NaBa3Eu3Si6O20 (Ama2): calculated and measured properties

### Volume
| source | value | notes |
|---|---|---|
| expt. | 14.87 Å³/atom | 293 K, diffraction |
| r²SCAN | 14.93 Å³/atom | calculated |